Computed values

1. c-Zr3N4 (space group I-43d): BEEF-vdW V/N 11.2 Å³ per atom; vs experiment: volume = 10.94 Å³/atom (diffraction)
2. disodium octaborate (space group P21/c, monoclinic): DFT (PBEsol) calculated min. direct gap 5.45 eV
3. barium zinc oxysulfide (space group Cmcm, orthorhombic): PBE0 calculated min. direct gap 4.35 eV
4. calcium metavanadate (space group C2/m, monoclinic), r2SCAN-optimized structure: DD-RSH-CAM calculated electronic band gap 6.41 eV